r2SCAN+SOC gives K2SrCd2S4 (space group C2/m) a V/N of 27.7 Å^3/atom. r²SCAN gives InBi (space group P4/nmm) (+0.8% biaxial strain in the (001) plane) (remark: doubtful: it relaxed to a cell whose proportions differ from the given one's by over 8%) a V/N of 31.7 Å^3/atom. In the lab, unstrained InBi (P4/nmm) shows a volume of 29.88 Å³/atom (diffraction). HSEsol gives AlPdNiIn (space group F-43m) a V/N of 14.4 Å^3/atom. GAM gives Fe2Al (space group P-3m1) a V/N of 12.7 Å^3/atom. r²SCAN predicts that LuWO4 (space group P2/c) ((010) plane strained biaxially by +0.8%) has a V/N of 11.9 Å^3/atom. rev-vdW-DF2 predicts that TaZr2TiN4 (space group Pmm2) has a V/N of 11.0 Å^3/atom. r²SCAN gives CsTl2NbTe4 (space group I-42m) a V/N of 40.7 Å^3/atom. r2SCAN+rVV10 predicts that NbCr7 (space group I4/mmm) has a V/N of 12.1 Å^3/atom. HSE06 gives KCu4P3 (space group R-3m) a V/N of 17.6 Å^3/atom. r²SCAN gives Sc2Se3 (space group Pnma) a V/N of 21.6 Å^3/atom. PET-OMat-S (machine-learned potential) gives beta-NaS ((0001) plane strained biaxially by +2%) a V/N of 23.3 Å^3/atom. Experiment gives unstrained NaS (R-3m) a volume of 26.23 Å³/atom (diffraction). GGA-PBEsol predicts that HfSiC2 (space group P63mc) (at 7.5 gigapascals) has a V/N of 12.5 Å^3/atom. HISS gives wurtzite CdO a V/N of 16.0 Å^3/atom. As measured, CdO (Fm-3m) has a volume of 12.94 Å³/atom (diffraction). LDA predicts that Sr3MgO (space group Pm-3m) has a V/N of 27.6 Å^3/atom. LDA gives hexagonal HgO (+1.6% [0001] uniaxial strain) a V/N of 15.4 Å^3/atom. Experiment gives unstrained HgO (Imm2) a volume of 16.13 Å³/atom (diffraction). r2SCAN+D3(BJ)-ATM+SOC predicts that Li2AcGaSe3S (space group Cm) has a V/N of 22.9 Å^3/atom. revTPSS gives SrMgAsH (space group P3m1) a V/N of 19.9 Å^3/atom. HSE06 predicts that K2Ca2IBr5 (space group P1) has a V/N of 38.5 Å^3/atom. rMS-RPBEl predicts that ZrTiTa4Mo6 (space group C2/m) has a V/N of 16.7 Å^3/atom. MACE-MPA-0 (machine-learned potential) predicts that MnZn3Se4 (space group P-42m) has a V/N of 24.2 Å^3/atom. PET-OMAD-S (machine-learned potential) gives In4Ga2N3As3 (space group P3m1) a V/N of 19.6 Å^3/atom. MACE-MPA-0 (machine-learned potential) predicts that Ba2Zn2GeSn (space group P-6m2) has a V/N of 30.3 Å^3/atom. r²SCAN gives Ag2HgPbSe2Te2 (space group Fmm2) a V/N of 31.8 Å^3/atom. r²SCAN predicts that InAl5As6 (space group C222) has a V/N of 23.7 Å^3/atom. GGA-PBEsol predicts that CsVOBr4 (space group C2) has a V/N of 30.6 Å^3/atom. rVV10 predicts that NbSnSSe3 (space group P3m1) has a V/N of 23.7 Å^3/atom. CHGNet 0.3.0+D3(BJ) (machine-learned potential) gives Y2TiMoO8 (space group I-4) a V/N of 12.3 Å^3/atom. PET-OMat-S (machine-learned potential) gives WAlO4 (space group Cmmm) (-4.5% [001] uniaxial strain) (remark: doubtful: it relaxed to a cell whose proportions differ from the given one's by over 8%) a V/N of 10.4 Å^3/atom. Experimentally, unstrained WAlO4 (C2/m) has a volume of 9.78 Å³/atom (diffraction). PET-OMat-S (machine-learned potential) gives Li2CaZnSb2 (space group P-4m2) a V/N of 26.2 Å^3/atom. GGA-PBEsol predicts that SrZrPt2Zn2 (space group P-3m1) has a V/N of 20.2 Å^3/atom. PET-MAD-S 1.6 (machine-learned potential) predicts that Pt7Sn (space group Fm-3m) has a V/N of 15.8 Å^3/atom. r²SCAN predicts that B19 TiNi (space group Pmma) has a V/N of 13.4 Å^3/atom. Measurements on TiNi (P21/m) find a volume of 13.68 Å³/atom (diffraction).